Calculated properties

## B-tantalum(V) oxide [C2/c], -4.5% [100] uniaxial strain, lateral dimensions fixed
r2SCAN results
theoretical smallest valence-to-conduction band gap at the same k-point: 4.037 eV
experimental value: unstrained Ta2O5 (Amm2): band gap 4.0 eV (powder, diffuse reflectance)

## In3ScO6 [R-3]
r2SCAN results
theoretical smallest valence-to-conduction band gap at the same k-point: 2.705 eV

## Cl₅Rb₂Tl [I4mm]
HSE06 results
theoretical smallest valence-to-conduction band gap at the same k-point: 3.667 eV
median of the optical transition energies: 10.26 eV

## BrMgSbTe₂ [C2/m]
DSH results
theoretical smallest valence-to-conduction band gap at the same k-point: 2.030 eV

## L-cysteine form I (C₃H₇NO₂S)
HSE12s results
theoretical smallest valence-to-conduction band gap at the same k-point: 6.282 eV

## Cu2B2S3Se [Pc], +3% uniaxial strain along [100], other dimensions held
HSE06 results
theoretical smallest valence-to-conduction band gap at the same k-point: 2.656 eV
median of the optical transition energies: 6.654 eV

## At₆C₆ [P2₁/c]
rVV10 results
theoretical smallest valence-to-conduction band gap at the same k-point: 0.511 eV

## Al₂Se₆Zn₃ [R3]
PBEsol0 results
theoretical smallest valence-to-conduction band gap at the same k-point: 3.357 eV

## wolframite-type indium orthotantalate, +0.75% [100]/[010] shear strain
HSE06@PBE results
theoretical smallest valence-to-conduction band gap at the same k-point: 5.634 eV

## CCl₃F₃Ge [C2/m], +3% [100] uniaxial strain, lateral dimensions fixed
r2SCAN+D3(BJ) results
theoretical smallest valence-to-conduction band gap at the same k-point: 5.266 eV

## AlGa₇Se₅Te₃ [P3m1], at a pressure of 4 GPa
mTASK results
theoretical smallest valence-to-conduction band gap at the same k-point: 1.857 eV

## SSe₅SnTi₂ [P3m1], constrained to the Hf₂SnSSe₅ lattice
evGW0@r2SCAN results
theoretical smallest valence-to-conduction band gap at the same k-point: 1.136 eV

## C₂₈H₂₂O₂S₄ [P2₁/c], at a pressure of 3 GPa
DD-r2SCANH results
theoretical smallest valence-to-conduction band gap at the same k-point: 2.089 eV

## ZnTe [P42/mnm], +1.5% shear strain between [110] and [001]
WC results
theoretical smallest valence-to-conduction band gap at the same k-point: 1.126 eV
experimental value: unstrained ZnTe (zinc blende, F-43m): band gap 2.25 eV

## wurtz-kesterite Ag₂S₄SiZn, at a pressure of 1.5 GPa
HSE06 results
theoretical smallest valence-to-conduction band gap at the same k-point: 3.149 eV
harmonic average of the effective mass of holes over crystal directions: 0.837 mₑ
experimental value: Ag2S4SiZn (monoclinic, Pc) at ambient pressure: band gap 3.28 eV (direct)

## tungsten(IV) selenide [P6̄m2], under biaxial strain of -1.5% in the (0001) plane
r2SCAN+D3(BJ) results
theoretical smallest valence-to-conduction band gap at the same k-point: 1.832 eV
experimental value: unstrained WSe2 (P63/mmc): smallest direct gap 1.62 eV (spectroscopic ellipsometry)

## AlBiMg₂O₆ [R3]
DSH results
theoretical smallest valence-to-conduction band gap at the same k-point: 3.861 eV
median of the optical transition energies: 9.929 eV

## C2H6N10O2 [P-1], at 1.5 GPa
rVV10 results
theoretical smallest valence-to-conduction band gap at the same k-point: 3.056 eV

## carborundum [P3̄m1]
r2SCAN results
remark: doubtful
theoretical smallest valence-to-conduction band gap at the same k-point: 3.097 eV
experimental value: SiC (3C, F-43m): smallest direct gap 6.0 eV (298 K)

## BeCd₄S₅ [I4̄], +2.25% (001) biaxial strain, out-of-plane dimension fixed
HSE06 results
theoretical smallest valence-to-conduction band gap at the same k-point: 2.443 eV
harmonic average of the effective mass of holes over crystal directions: 0.499 mₑ
E(ε) − E(0): 8.675 meV/atom
average of the two in-plane principal stresses (tension taken as positive): 2.873 GPa

## As₂Ba₂Hg [Cmc2₁], under biaxial strain of -1.6% in the (001) plane
GW (G₀W₀@r2SCAN) results
theoretical smallest valence-to-conduction band gap at the same k-point: 0.548 eV

## BiSe2 [C2/m]
r2SCAN+D3(BJ) results
theoretical smallest valence-to-conduction band gap at the same k-point: 1.008 eV

## Al₆O₁₂Te [R3̄]
SOGGA11-X results
theoretical smallest valence-to-conduction band gap at the same k-point: 8.029 eV

## As₄Ca₃In₂ [C2/m]
HISS+SOC results
theoretical smallest valence-to-conduction band gap at the same k-point: 1.303 eV